formula  space group  system  expt.  method  result
ordered TiSi$_{0.5}$Ge$_{1.5}$  C222  -2% biaxial strain in the (001) plane  -  DFT-PBEsol  lattice parameter along the a axis 4.833 Å; unit-cell parameter b 8.278 Å; lattice constant c 8.734 Å; crystallographic density D$_{x}$ 6.495 g/cm3; mean nearest-neighbour distance 2.571 Å; shortest center-to-vertex distance in the Ge coordination polyhedron 2.551 Å
layered perovskite Sr$_{2}$MoO$_{4}$  I4/mmm  at 2 GPa  Sr2MoO4 (K2NiF4 type, tetragonal, I4/mmm) at ambient pressure: a = 3.917, c = 12.859 Å (powder X-ray diffraction)  DFT-PBEsol  lattice parameter along the a axis 3.864 Å; lattice constant c 12.78 Å; crystallographic density D$_{x}$ 5.836 g/cm3; mean nearest-neighbour distance 2.110 Å; shortest center-to-vertex distance in the O coordination polyhedron 1.932 Å; maximum first-shell bond length around oxygen 2.093 Å
MnCoPdNi  Pmmm  +1% biaxial strain in the (001) plane  -  DFT-PBEsol  lattice parameter along the a axis 3.637 Å; unit-cell parameter b 3.652 Å; lattice constant c 3.640 Å; crystallographic density D$_{x}$ 9.581 g/cm3; mean nearest-neighbour distance 2.573 Å; shortest center-to-vertex distance in the Co coordination polyhedron 2.573 Å
molybdenum sulfide selenide  C2/m  +1% biaxial strain in the (100) plane  -  PBE+D3(BJ)  lattice parameter along the a axis 25.42 Å; unit-cell parameter b 3.245 Å; lattice constant c 5.607 Å; crystallographic density D$_{x}$ 6.070 g/cm3; mean nearest-neighbour distance 2.446 Å; shortest center-to-vertex distance in the Mo coordination polyhedron 2.401 Å
Y$_{2}$FeAlO$_{6}$  Fm-3m  -  -  DFT-PBE  lattice parameter along the a axis 7.448 Å; crystallographic density D$_{x}$ 5.734 g/cm3; mean nearest-neighbour distance 2.009 Å; shortest center-to-vertex distance in the O coordination polyhedron 1.851 Å; maximum first-shell bond length around oxygen 1.873 Å
Eu$_{2}$Pd$_{4}$Bi$_{5}$  P2$_{1}$/m  -  -  PBE+U  lattice parameter along the a axis 10.78 Å; unit-cell parameter b 4.659 Å; lattice constant c 11.35 Å; interaxial angle β in the conventional cell 99.60 deg
TiNb$_{3}$Ru$_{4}$  Cmmm  -  -  DFT-PBE  lattice parameter along the a axis 6.677 Å; unit-cell parameter b 12.14 Å; lattice constant c 3.068 Å; crystallographic density D$_{x}$ 9.764 g/cm3; mean nearest-neighbour distance 2.681 Å
SnGe$_{2}$SeTe$_{2}$  P3m1  +0.75% biaxial strain in the (0001) plane  -  DFT-PBEsol  lattice parameter along the a axis 4.202 Å; lattice constant c 10.35 Å; crystallographic density D$_{x}$ 6.277 g/cm3; mean nearest-neighbour distance 2.851 Å; shortest center-to-vertex distance in the Te coordination polyhedron 2.852 Å; maximum first-shell bond length around tellurium 3.101 Å
ZrGeSi$_{2}$O$_{8}$  C2  -  -  DFT-PBEsol  lattice parameter along the a axis 7.427 Å; unit-cell parameter b 7.396 Å; lattice constant c 7.379 Å; crystallographic density D$_{x}$ 2.852 g/cm3; mean nearest-neighbour distance 1.673 Å; interaxial angle β in the conventional cell 91.05 deg
SnSiGeO6  P2  -  -  DFT (LDA)  lattice parameter along the a axis 5.327 Å; unit-cell parameter b 5.963 Å; lattice constant c 5.451 Å; crystallographic density D$_{x}$ 3.438 g/cm3; mean nearest-neighbour distance 1.682 Å; interaxial angle β in the conventional cell 118.4 deg
MgCdCu$_{4}$Si$_{2}$Se$_{8}$  Pm  -1% biaxial strain in the (001) plane  -  DFT-PBEsol  lattice parameter along the a axis 6.438 Å; unit-cell parameter b 7.877 Å; lattice constant c 6.816 Å; crystallographic density D$_{x}$ 5.183 g/cm3; mean nearest-neighbour distance 2.354 Å; shortest center-to-vertex distance in the Cd coordination polyhedron 2.612 Å
MgY$_{2}$Te$_{4}$  P-6m2  -1% biaxial strain in the (0001) plane  -  DFT-PBE  lattice parameter along the a axis 5.169 Å; lattice constant c 12.17 Å; crystallographic density D$_{x}$ 4.200 g/cm3; mean nearest-neighbour distance 2.882 Å; shortest center-to-vertex distance in the Mg coordination polyhedron 2.906 Å; maximum first-shell bond length around magnesium 2.985 Å
MnFeF4  P-4m2  -  -  PBE+U  lattice parameter along the a axis 3.689 Å; lattice constant c 5.331 Å
BiSb3Se2Te3S  Cm  -  -  PBE+D3(BJ)  lattice parameter along the a axis 19.77 Å; unit-cell parameter b 4.160 Å; lattice constant c 7.147 Å; crystallographic density D$_{x}$ 6.548 g/cm3; mean nearest-neighbour distance 2.867 Å; interaxial angle β in the conventional cell 98.12 deg
Ca$_{3}$Mn$_{2}$InO$_{8}$  Pmm2  -  -  PBE+U  lattice parameter along the a axis 3.779 Å; unit-cell parameter b 11.91 Å; lattice constant c 3.872 Å
Ta$_{3}$B$_{2}$Si  P-3m1  +1.6% uniaxial strain along [0001]  -  DFT (LDA)  lattice parameter along the a axis 3.222 Å; lattice constant c 8.879 Å; crystallographic density D$_{x}$ 12.32 g/cm3; mean nearest-neighbour distance 2.303 Å; shortest center-to-vertex distance in the Ta coordination polyhedron 2.218 Å; maximum first-shell bond length around tantalum 2.288 Å
Ni3CuAl4  P4/mmm  -1.5% uniaxial strain along [001]  -  DFT-PBEsol  lattice parameter along the a axis 4.085 Å; lattice constant c 5.725 Å; crystallographic density D$_{x}$ 6.041 g/cm3; mean nearest-neighbour distance 2.486 Å; shortest center-to-vertex distance in the Cu coordination polyhedron 2.511 Å; maximum first-shell bond length around copper 2.511 Å
Mo4SSe7  Pm  +1.5% biaxial strain in the (001) plane  -  rev-vdW-DF2  lattice parameter along the a axis 5.773 Å; unit-cell parameter b 3.334 Å; lattice constant c 12.87 Å; crystallographic density D$_{x}$ 6.495 g/cm3; mean nearest-neighbour distance 2.517 Å; shortest center-to-vertex distance in the Se coordination polyhedron 2.544 Å
NbW2Si6  Fmmm  -  -  DFT-PBEsol  lattice parameter along the a axis 4.555 Å; unit-cell parameter b 7.927 Å; lattice constant c 13.67 Å; crystallographic density D$_{x}$ 8.468 g/cm3; mean nearest-neighbour distance 2.619 Å; shortest center-to-vertex distance in the W coordination polyhedron 2.613 Å
Sc3In2N5  R-3m  +1.2% biaxial strain in the (0001) plane  -  DFT-PBEsol  lattice parameter along the a axis 3.273 Å; lattice constant c 38.65 Å; crystallographic density D$_{x}$ 6.038 g/cm3; mean nearest-neighbour distance 2.269 Å; shortest center-to-vertex distance in the N coordination polyhedron 2.249 Å; maximum first-shell bond length around nitrogen 2.328 Å
TaCrMoC$_{3}$  P3m1  +1% biaxial strain in the (0001) plane  -  DFT-PBE  lattice parameter along the a axis 3.124 Å; lattice constant c 7.282 Å; crystallographic density D$_{x}$ 9.845 g/cm3; mean nearest-neighbour distance 2.153 Å; shortest center-to-vertex distance in the Mo coordination polyhedron 2.190 Å; maximum first-shell bond length around molybdenum 2.205 Å
HfWTi$_{2}$Si$_{4}$  Pm  +2% biaxial strain in the (010) plane  -  DFT (r2SCAN)  lattice parameter along the a axis 5.107 Å; unit-cell parameter b 3.623 Å; lattice constant c 6.634 Å; crystallographic density D$_{x}$ 7.716 g/cm3; mean nearest-neighbour distance 2.495 Å; shortest center-to-vertex distance in the W coordination polyhedron 2.580 Å
ordered MoS$_{0.25}$Te$_{1.75}$  Cm  -1% biaxial strain in the (001) plane  -  rev-vdW-DF2  lattice parameter along the a axis 28.31 Å; unit-cell parameter b 3.451 Å; lattice constant c 6.050 Å; crystallographic density D$_{x}$ 7.518 g/cm3; mean nearest-neighbour distance 2.648 Å; shortest center-to-vertex distance in the Te coordination polyhedron 2.714 Å
NiHgAl$_{4}$  R-3m  -  -  DFT-PBEsol  lattice parameter along the a axis 4.137 Å; lattice constant c 21.11 Å; crystallographic density D$_{x}$ 5.847 g/cm3; mean nearest-neighbour distance 2.436 Å; shortest center-to-vertex distance in the Hg coordination polyhedron 2.668 Å; maximum first-shell bond length around mercury 2.844 Å
CaCoSi$_{2}$O$_{6}$  C2/c  spins ferromagnetic  CaCoSi2O6 (C2/c): a = 9.806, b = 8.952, c = 5.245 Å (powder X-ray diffraction, on the paper's own axes)  DFT (r2SCAN)  lattice parameter along the a axis 9.873 Å; unit-cell parameter b 8.910 Å; lattice constant c 5.188 Å; crystallographic density D$_{x}$ 3.791 g/cm3; mean nearest-neighbour distance 1.730 Å; interaxial angle β in the conventional cell 105.4 deg
Mo$_{3}$VTe$_{8}$  P-6m2  -  -  rev-vdW-DF2  lattice parameter along the a axis 3.546 Å; lattice constant c 27.83 Å; crystallographic density D$_{x}$ 7.450 g/cm3; mean nearest-neighbour distance 2.723 Å; shortest center-to-vertex distance in the Mo coordination polyhedron 2.732 Å; maximum first-shell bond length around molybdenum 2.734 Å
ordered Ge$_{0.25}$Si$_{0.75}$O$_{2}$  P-4  +2.4% biaxial strain in the (001) plane  -  DFT-PBEsol  lattice parameter along the a axis 5.089 Å; lattice constant c 7.350 Å; crystallographic density D$_{x}$ 2.485 g/cm3; mean nearest-neighbour distance 1.635 Å; shortest center-to-vertex distance in the O coordination polyhedron 1.626 Å; maximum first-shell bond length around oxygen 1.735 Å
ScZnTlC$_{2}$  P-4m2  at 15 GPa  -  DFT-PBE  lattice parameter along the a axis 3.726 Å; lattice constant c 5.266 Å; crystallographic density D$_{x}$ 7.693 g/cm3; mean nearest-neighbour distance 2.213 Å; shortest center-to-vertex distance in the Sc coordination polyhedron 2.162 Å; maximum first-shell bond length around scandium 2.162 Å
Cd$_{2}$SnGeO$_{6}$  R3  -  -  DFT-PBE  lattice parameter along the a axis 5.388 Å; lattice constant c 15.19 Å; crystallographic density D$_{x}$ 6.681 g/cm3; mean nearest-neighbour distance 2.021 Å
Ti  Im-3m  at 5 GPa  Ti (β (bcc), Im-3m) at ambient pressure: density 4.35 g/cm³; Ti (β, Im-3m) at ambient pressure: a = 3.307 Å  DFT-PBE  lattice parameter along the a axis 3.208 Å; crystallographic density D$_{x}$ 4.815 g/cm3; mean nearest-neighbour distance 2.778 Å; shortest center-to-vertex distance in the Ti coordination polyhedron 2.778 Å; maximum first-shell bond length around titanium 2.778 Å; volume strain ε$_{V}$ -4.252 %
WTi3O8  C2/m  +1.5% biaxial strain in the (010) plane  -  DFT-PBE  lattice parameter along the a axis 9.582 Å; unit-cell parameter b 5.863 Å; lattice constant c 4.778 Å; crystallographic density D$_{x}$ 5.635 g/cm3; mean nearest-neighbour distance 1.978 Å; shortest center-to-vertex distance in the Ti coordination polyhedron 1.965 Å
BePbAs$_{2}$  R3m  -  -  DFT-PBE  lattice parameter along the a axis 4.059 Å; lattice constant c 20.29 Å; crystallographic density D$_{x}$ 6.300 g/cm3; mean nearest-neighbour distance 2.428 Å; shortest center-to-vertex distance in the Be coordination polyhedron 2.314 Å; maximum first-shell bond length around beryllium 2.369 Å